Calculated properties

ordered Sn0.5Ge0.5Te (space group Cm), (001)-plane biaxial strain: +2.25% by DFT (PBE) -> mean atomic volume 31.9 Å^3/atom
orthorhombic tridymite (SiO2) (space group C2221) by HSE06@PBE -> calculated lowest direct band-gap energy E_dir 7.449 eV [experiment: SiO2 (P42/mnm): optical gap 8.75 eV (single crystal, 290 K, optical absorption threshold)]
hexagonal lanthanum oxide, (11-20)-plane biaxial strain: -4.5% by HSE06 hybrid DFT -> calculated E_gap 5.03 eV [experiment: unstrained La2O3 (P-3m1): band gap 5.7 eV]
InAl2AsBi2 (space group Cm) by HSEsol -> calculated E_gap 0.00 eV
CuGaSiO4 (space group I212121), under 3 GPa by optB88-vdW -> calculated lowest direct band-gap energy E_dir 0.667 eV
hafnium molybdenum nitride (Hf2MoN3) (space group Immm) by MACE-MPA-0 (machine-learned potential) -> formation energy -1.32 eV atom⁻¹
HfSi3O8 (space group P2/m) by GW (G0W0@PBE) -> calculated lowest direct band-gap energy E_dir 3.882 eV
Zn3Al2Ge3N8 (space group Cmm2), at 7.5 GPa by DFT (PBEsol) -> longest N–X distance (X = first-shell neighbor) 2.135 angstrom, ΔV/V0 -3.922 %